Calculated properties

r²SCAN run on beta-nickel monoaluminide finished: cell volume per atom = 12 A^3/atom; vs experimental value: volume = 11.96 Å³/atom (diffraction)
HSE run on Ga₃Sc₅ [#193] finished: cell volume per atom = 21 A^3/atom
BLYP run on trirutile cobalt antimonate finished: cell volume per atom = 12 A^3/atom; vs experimental value: volume = 11.14 Å³/atom (diffraction)
RPBE run on CsCl-type TmZn finished: cell volume per atom = 23 A^3/atom; vs experimental value: volume = 21.70 Å³/atom (diffraction)
AM05 run on KBH4 [P42/nmc] finished: cell volume per atom = 12 A^3/atom; vs experimental value: volume = 12.01 Å³/atom (diffraction)
optB88-vdW run on Heusler Co₂GaV finished: cell volume per atom = 12 A^3/atom; vs experimental value: volume = 12.08 Å³/atom (diffraction)
BLYP run on tetragonal BaC2 [I4/mmm] finished: cell volume per atom = 24 A^3/atom
RPBE run on hexagonal niobium disilicide finished: cell volume per atom = 15 A^3/atom; vs experimental value: volume = 14.60 Å³/atom (diffraction)
r2SCAN+D4 run on A15 SnV₃ [#223] finished: cell volume per atom = 16 A^3/atom; vs experimental value: volume = 15.44 Å³/atom (diffraction)
revPBE run on xenotime YPO4 [I41/amd] finished: cell volume per atom = 13 A^3/atom; vs experimental value: volume = 11.90 Å³/atom (diffraction)
LAK run on Ba(IO3)2·H2O [C2/c] finished: cell volume per atom = 15 A^3/atom; vs experimental value: volume = 14.91 Å³/atom (diffraction)
OFR2 run on ottemannite tin sesquisulfide [#62] finished: cell volume per atom = 24 A^3/atom; vs experimental value: volume = 23.34 Å³/atom (diffraction)
HSE run on melilite-type strontium magnesium disilicate finished: cell volume per atom = 14 A^3/atom; vs experimental value: volume = 13.81 Å³/atom (293 K, diffraction)
r2SCAN+D4 run on chalcopyrite ZnGeP2 [I-42d] finished: cell volume per atom = 20 A^3/atom; vs experimental value: volume = 20.05 Å³/atom (diffraction)
r2SCANh run on rubidium graphite (RbC₈) [#70] finished: cell volume per atom = 13 A^3/atom
r²SCAN run on B19 PtTi finished: cell volume per atom = 15 A^3/atom; vs experimental value: PtTi (Pm-3m): volume = 16.26 Å³/atom (diffraction)
LAK run on OS₆Sn₂Sr₂Zn [#113] finished: cell volume per atom = 26 A^3/atom
BEEF-vdW run on metallic lead (Pb) [#225] finished: cell volume per atom = 33 A^3/atom; vs experimental value: volume = 30.32 Å³/atom (diffraction)
r2SCAN+D4 run on PbO-type ferrous selenide finished: cell volume per atom = 21 A^3/atom; vs experimental value: volume = 19.65 Å³/atom (293 K, diffraction)
HSE run on NaO₁₀Te₄Y [#133] finished: cell volume per atom = 17 A^3/atom; vs experimental value: volume = 16.82 Å³/atom (298 K, diffraction)
vdW-DF2 run on wittichenite (BiCu₃S₃) (remark: it relaxed far from the starting structure) finished: cell volume per atom = 23 A^3/atom; vs experimental value: volume = 19.26 Å³/atom (diffraction)
vdW-DF3-opt2 run on O₆RbScSe₂ [#186] finished: cell volume per atom = 16 A^3/atom; vs experimental value: volume = 16.57 Å³/atom (298 K, diffraction)
LDA run on β-selenium tetrachloride finished: cell volume per atom = 24 A^3/atom; vs experimental value: volume = 27.18 Å³/atom (diffraction)
r2SCAN0 run on Rh₃Th₇ [#186] finished: cell volume per atom = 27 A^3/atom; vs experimental value: volume = 27.40 Å³/atom (diffraction)
PBE0 run on α-lithia finished: cell volume per atom = 8 A^3/atom; vs experimental value: volume = 8.23 Å³/atom (diffraction)
r2SCANh run on alpha-sodium iridate finished: cell volume per atom = 11 A^3/atom
PBE0 run on Cu₂Y [#74] finished: cell volume per atom = 18 A^3/atom; vs experimental value: volume = 18.07 Å³/atom (diffraction)
r2SCAN+rVV10 run on MnPt [P4/mmm] finished: cell volume per atom = 14 A^3/atom; vs experimental value: volume = 13.79 Å³/atom (diffraction)
AM05 run on Mn3Ta2O8 [I41/a] finished: cell volume per atom = 12 A^3/atom; vs experimental value: volume = 11.81 Å³/atom (100 K, diffraction)
vdW-DF-cx run on bromellite (beryllia) finished: cell volume per atom = 7 A^3/atom; vs experimental value: volume = 6.90 Å³/atom (diffraction)
revPBE+D3 run on Heusler Co₂MnSi finished: cell volume per atom = 11 A^3/atom; vs experimental value: volume = 11.09 Å³/atom (diffraction)
rVV10 run on tetragonal BaTiO3 [P4mm] finished: cell volume per atom = 13 A^3/atom; vs experimental value: volume = 12.81 Å³/atom (298 K, diffraction)